{"formula": "hexagonal InPd2La", "sg": "No. 194", "xc": "r²SCAN+rVV10", "mass per unit volume [g/cm³]": 8.91, "decomposition energy (negative if stable) [meV atom⁻¹]": -2, "cohesive energy (E_coh) [eV per atom]": 4.78, "DOS at the Fermi level [per eV per atom]": 0.49}
{"formula": "monoclinic Rb2SiS3", "sg": "No. 12", "xc": "AMSET (on r²SCAN's bands)", "electron mobility (μe) of the cell's absorber [cm²/Vs]": 4.7, "μp in the cell [cm²/Vs]": 0.6}
{"formula": "monoclinic SnZnAg2Se2S2", "sg": "No. 5", "xc": "r²SCAN+rVV10", "volume per atom [Å³ per atom]": 24.2}
{"formula": "rocksalt zirconium nitride", "case": "species: N2", "xc": "r²SCAN", "decomposition energy per N2 released [eV per molecule]": 7.34, "first-step weight loss due to N2 release [%]": 6.7}
{"formula": "orthorhombic CuMn2B2", "sg": "No. 65", "xc": "r²SCAN", "net magnetization [μB per atom]": 0.00}
{"formula": "MgCdGe2P4", "sg": "I-4", "case": "(103) surface", "xc": "r²SCAN", "surface energy per unit area [J m-2]": 0.84}
{"formula": "(110) tetragonal Ga2SiS surface", "sg": "No. 122", "xc": "r²SCAN", "surface energy per unit area [J m-2]": 0.76}
{"formula": "cubic Rh3Fe5", "sg": "No. 229", "xc": "r²SCAN", "incompressibility [GPa]": 209}
{"formula": "orthorhombic HfCuNaSe3", "sg": "No. 62", "experiment": "HfCuNaSe3 (P21/m): band gap 1.3 eV (powder, diffuse reflectance)", "xc": "r²SCAN", "computed electronic band gap [eV]": 0.57}
{"formula": "orthorhombic ZrSc2N3", "sg": "No. 71", "xc": "r²SCAN", "incompressibility [GPa]": 231}
{"formula": "AlB2-type Ga2Ba", "xc": "r²SCAN+rVV10", "mass per unit volume [g/cm³]": 5.39, "decomposition energy (negative if stable) [meV atom⁻¹]": -48, "cohesive energy (E_coh) [eV per atom]": 3.34, "DOS at the Fermi level [per eV per atom]": 0.63}
{"formula": "orthorhombic Sn4Mn4La3", "sg": "No. 71", "xc": "r²SCAN", "computed electronic band gap [eV]": 0.00}